{"compound": "stillwellite-type BaBPO5", "system": "F_O defect (next to 1 B and 1 P), 1/15 substitution", "method": "BLYP", "cell spin magnetic moment [μB]": 1, "highest spin moment of any atom [μB]": 0.599}
{"compound": "SnCs2BrI3", "space_group": "Immm", "system": "(100) surface, 11.5 Å thick layer", "method": "DFT-HSE06", "calculated minimum direct band gap [eV]": 1.849}
{"compound": "ordered In0.6Al0.4Sb", "space_group": "R3m", "system": "(11-20) surface, 6.8 Å thick layer", "method": "DFT-r2SCAN", "ionization energy [eV]": 4.97}
{"compound": "CuIrRu", "system": "(101) thin film, thickness ~10 Å, Ag replacing the outermost Cu atoms", "method": "DFT-r2SCAN", "vacuum work function [eV]": 4.57}
{"compound": "Mo5W2Ta", "space_group": "I4/mmm", "system": "vanadium substitutional on W, 1/8 substitution", "method": "r2SCAN+SOC", "remark": "doubtful: it includes the strain energy of another functional's geometry", "ΔE_sub [eV]": -0.29}
{"compound": "enargite Cu3AsS4", "method": "r2SCANh+SOC", "remark": "doubtful", "calculated largest gap near E_F [eV]": 0.970, "experiment": "band gap = 1.24 eV"}
{"compound": "VRh", "system": "(001) film, about 13 Å thick (on the ordered crystal's own axes), with Ir for the outermost Rh", "method": "DFT-r2SCAN", "vacuum work function [eV]": 4.98}
{"compound": "Li4Ti5O12", "space_group": "C2/c", "system": "Ga substituting for Ti (site 1 of 3), 1 in 10", "method": "DD-r2SCANH", "calculated energy of the lowest unoccupied state relative to the highest occupied state [eV]": 3.428, "cell spin magnetic moment [μB]": 1, "highest spin moment of any atom [μB]": 0.736}
{"compound": "1T-NbS2", "method": "r2SCAN+D3(BJ)", "length of lattice vector a [Å]": 3.369, "unit-cell edge length c [Å]": 5.877, "experiment": "NbS2 (P-3m1): a = 3.42, c = 5.938 Å (film, 293 K, synchrotron powder XRD)"}
{"compound": "SnCu2MgSe4", "space_group": "I-42m", "system": "v_Sn^{0} defect, relative to the pure elements, supercell of 32 atoms", "method": "DFT-r2SCAN", "E_f [eV]": 3.44}
{"compound": "AlSc6N7", "space_group": "C2/m", "system": "(001) surface, 13.8 Å thick layer", "method": "mBEEF", "remark": "doubtful: it includes the strain energy of another functional's geometry", "specific surface energy [J m⁻²]": 1.93}
{"compound": "Cu3Au-type Ni3Mn", "method": "DFT-r2SCAN", "net magnetization [Bohr magnetons per atom]": 1.39, "experiment": "saturation moment per atom = 1.1 μB (Cu3Au(L1_2) type, ordered, extrapolated to 0 K, highest reported value)"}
{"compound": "In2GeSTe2", "space_group": "I4mm", "method": "DFT-PBEsol", "length of lattice vector a [Å]": 4.183, "unit-cell edge length c [Å]": 17.65}
{"compound": "AuCs2Sb", "space_group": "Cmcm", "system": "Sb_Au^{0} defect, supercell of 32 atoms", "method": "DFT-PBEsol", "calculated largest gap near E_F [eV]": 0.600, "calculated energy of the lowest unoccupied state relative to the highest occupied state [eV]": 0.600}
{"compound": "Ni6PtFe7", "space_group": "P4/mmm", "method": "DFT-PBEsol", "average DOS within approximately ±0.4 eV of the Fermi level [states/eV per atom]": 0.810, "DOS spin polarization near E_F [%]": -34.41, "Voigt–Reuss–Hill shear modulus [GPa]": 104.3, "VRH-averaged elastic modulus E [GPa]": 269.5, "stiffness matrix element C11 [GPa]": 408.4, "stiffness matrix element C12 [GPa]": 69.85}
{"compound": "RhIr2", "space_group": "P-3m1", "system": "(0001) surface, 6.6 Å thick layer", "method": "DFT-PBEsol", "vacuum work function [eV]": 5.50}